DFT results

Co4 Cu1 in R-3m by EAM (force field) (remark: without LO-TO splitting) -> highest zone-center phonon 299 cm-1
PdTe in Fm-3m by GGA-PBEsol (remark: without LO-TO splitting) -> highest zone-center phonon 146 cm-1
C52H62Si2 in P-1, at 3 GPa by rVV10 (remark: doubtful: the cell isn't fully relaxed; without LO-TO splitting) -> highest zone-center phonon 3202 cm-1
Au4 Sc3 in I4/mmm by MACE-MPA-0 (machine-learned potential) (remark: without LO-TO splitting) -> highest zone-center phonon 205 cm-1
As1 Pt2 Sr1 in I-42d by PET-OMat-S (machine-learned potential) (remark: without LO-TO splitting) -> highest zone-center phonon 313 cm-1
Co5 Fe1 Mn6 in Immm by MACE-MPA-0 (machine-learned potential) (remark: without LO-TO splitting) -> highest zone-center phonon 268 cm-1
Sn4Pb2STe5 in P3m1 by MACE-MPA-0 (machine-learned potential) (remark: without LO-TO splitting) -> highest zone-center phonon 181 cm-1
Cs3 Fe1 O4 in I4/mmm by PET-OMat-S (machine-learned potential) (remark: without LO-TO splitting) -> highest zone-center phonon 632 cm-1
Au3 Co1 In3 Ni3 in P3m1 by SevenNet-l3i5 (machine-learned potential) (remark: without LO-TO splitting) -> highest zone-center phonon 211 cm-1
C1 Fe2 Ru1 Zn1 in P4/mmm by GGA-PBEsol (remark: without LO-TO splitting) -> highest zone-center phonon 671 cm-1
Ni1 O1 in Fm-3m, under biaxial strain of -0.8% in the (001) plane by GGA-PBEsol (remark: not the ground state; doubtful; without LO-TO splitting) -> highest zone-center phonon 365 cm-1 [measured: Ni1 O1 (Fm-3m): highest zone-centre phonon 399 cm⁻¹ (at room temperature, by infrared reflectivity, on a single crystal)]
Fe4Pt3Pd in Pmmm by EAM (force field) (remark: without LO-TO splitting) -> highest zone-center phonon 242 cm-1
V2MoC2 in Cmc21 by SevenNet-l3i5 (machine-learned potential) (remark: without LO-TO splitting) -> highest zone-center phonon 680 cm-1
Be1 K1 P1 in P6_3/mmc by MACE-MPA-0 (machine-learned potential) (remark: without LO-TO splitting) -> highest zone-center phonon 598 cm-1
Al6 As3 In2 N5 in P3m1 by PET-OMAD-S (machine-learned potential) (remark: without LO-TO splitting) -> highest zone-center phonon 737 cm-1
Al2SSe2 in Cc by PET-OMat-S (machine-learned potential) (remark: without LO-TO splitting) -> highest zone-center phonon 476 cm-1
C2 Si1 Ta1 in P-4m2, lattice fixed to that of TiSiC2 by vdW-DF2 (remark: without LO-TO splitting) -> highest zone-center phonon 710 cm-1
Co1 Ge6 La1 in P4/mmm by PET-OMat-S (machine-learned potential) (remark: without LO-TO splitting) -> highest zone-center phonon 214 cm-1
Ag7 Cu1 in Fm-3m by MACE-MPA-0 (machine-learned potential) (remark: without LO-TO splitting) -> highest zone-center phonon 165 cm-1
Al1 In1 Na2 Te4 in I-4 by r²SCAN (remark: without LO-TO splitting) -> highest zone-center phonon 316 cm-1
hcp Ru in P63/mmc, -0.8% biaxial strain in the (0001) plane by EAM (force field) (remark: without LO-TO splitting) -> highest zone-center phonon 323 cm-1
Ba1 La1 O8 P2 in P-3m1 by GGA-PBEsol (remark: without LO-TO splitting) -> highest zone-center phonon 990 cm-1
Co1 Ti5 Zn4 in P4/mmm by GGA-PBEsol (remark: without LO-TO splitting) -> highest zone-center phonon 294 cm-1
S3 Te4 Zn7 in R3m by SevenNet-0 (machine-learned potential) (remark: without LO-TO splitting) -> highest zone-center phonon 281 cm-1